1. Rh4BaO8 [No. 166]: r2SCAN meta-GGA calculated bandgap 0.00 eV
2. FeYbOSe [No. 186]: HSE06 hybrid DFT calculated bandgap 1.48 eV
3. Cu2MoSe4 [P-42m]: r2SCAN+rVV10 calculated bandgap 0.83 eV
4. C12H8Cl2N4Pd [P21/c]: HSE06 hybrid DFT calculated bandgap 2.89 eV
5. MgRu4Sn3 [I4/mmm]: r2SCAN meta-GGA calculated bandgap 0.00 eV
6. Ni3Ge2 [No. 63]: r2SCAN meta-GGA calculated bandgap 0.00 eV
7. TcThBr [No. 166]: HSE06 hybrid DFT calculated bandgap 0.00 eV
8. TaAlCd2O6 [No. 14]: r2SCAN meta-GGA calculated bandgap 3.13 eV
9. AlBr2Cl [No. 38]: HSE06 hybrid DFT calculated bandgap 4.33 eV
10. Cu10HfSr [No. 47]: r2SCAN meta-GGA calculated bandgap 0.00 eV
11. Cr2SnGeO8 [C2/m]: HSE06 hybrid DFT calculated bandgap 1.75 eV
12. PdIrRhNi [No. 99]: HSE06 hybrid DFT calculated bandgap 0.00 eV
13. Ce5O4N [No. 87]: HSE06 hybrid DFT calculated bandgap 0.00 eV
14. NaLi2Sc3S6 [C2/m]: HSE06 hybrid DFT calculated bandgap 2.61 eV
15. ZnY2S4 [No. 62]: HSE06 hybrid DFT calculated bandgap 3.38 eV
16. Rb2Co(H2P2O7)2·2H2O [No. 2]: HSE06 hybrid DFT calculated bandgap 5.15 eV
17. C7H9N [P43]: r2SCAN+rVV10 calculated bandgap 3.99 eV
18. TaH6C2O2Br3 [No. 2]: r2SCAN+rVV10 calculated bandgap 2.82 eV
19. Li4SrBr6 [Cmcm]: HSE06 hybrid DFT calculated bandgap 5.66 eV
20. LiAuCm4O8 [No. 65]: r2SCAN meta-GGA calculated bandgap 1.19 eV
21. Au5Ag4Pd4 [No. 87]: r2SCAN meta-GGA calculated bandgap 0.00 eV
22. CaBi2O3(TeO3) [R3]: HSE06 hybrid DFT calculated bandgap 3.38 eV
23. C12H26Cl2N2O2 [No. 2]: r2SCAN+rVV10 calculated bandgap 5.99 eV
24. RbO2H2F [P-421m]: HSE06 hybrid DFT calculated bandgap 6.63 eV
25. RbLiN2H4S2O6 [P-1]: HSE06 hybrid DFT calculated bandgap 7.21 eV
26. Nd3Ba3NaSi6O20 [No. 40]: HSE06 hybrid DFT (remark: 4f levels left out) calculated bandgap 6.30 eV
27. EuK2Br4 [No. 55]: HSE06 hybrid DFT calculated bandgap 3.23 eV
28. Na2CuSbS3 [P21/c]: HSE06 hybrid DFT calculated bandgap 2.13 eV [experimental value: band gap = 1.8 eV (monoclinic Na2CuSbS3 type, powder, diffuse reflectance spectroscopy)]
29. Zn2Rh4MgGe [No. 123]: r2SCAN meta-GGA calculated bandgap 0.00 eV
30. RhCu3Tl2F12 [No. 12]: HSE06 hybrid DFT calculated bandgap 1.57 eV
31. VCsOCl4 [No. 5]: HSE06 hybrid DFT calculated bandgap 2.54 eV
32. InTl3O6 [No. 148]: HSE06 hybrid DFT calculated bandgap 0.79 eV